Q: What does DFT-PBE give for a fluorine substitutional on oxygen (F(O)) (next to 2 Si and 1 Ti) in orthorhombic titanium orthosilicate [Cmmm] (12.5% F-doped)?
A: The unit-cell edge length a is 6.213 Å, the lattice parameter b is 6.524 Å, the c is 2.817 Å, the mean dopant-site bond length (CN = 3) is 2.085 Å and the relative change in volume per atom is 2.153 %.

Q: What does DFT-PBEsol give for a nitrogen substitutional on oxygen (N(O)) (next to 1 Al and 2 Ga) in monoclinic AlGaO3 [P21] (5.56% N-doped)?
A: The unit-cell edge length a is 5.656 Å, the lattice parameter b is 5.040 Å, the c is 5.666 Å, the mean dopant-site bond length (CN = 3) is 1.888 Å and the relative change in volume per atom is 1.113 %.

Q: What does DFT-PBEsol give for trigonal CaMg2Sb2 [P-3m1]?
A: The unit-cell edge length a is 4.642 Å, the c is 7.463 Å, the theoretical density is 3.960 g/cm3, the average distance from each atom to its closest neighbor is 2.920 Å and the closest atom–atom distance is 2.843 Å.
In the lab, it shows a = 4.66, c = 7.58 Å (diffraction) and a density of 3.95 g/cm³ (Al2CaSi2 type, direct density measurement).

Q: What does DFT-PBE give for tetragonal Pb2S2SnTe [I4mm]?
A: The unit-cell edge length a is 4.282 Å, the c is 20.18 Å, the theoretical density is 6.508 g/cm3, the average distance from each atom to its closest neighbor is 2.855 Å and the mean nearest-neighbour (NN) distance of tellurium for a coordination number of 5 is 3.195 Å.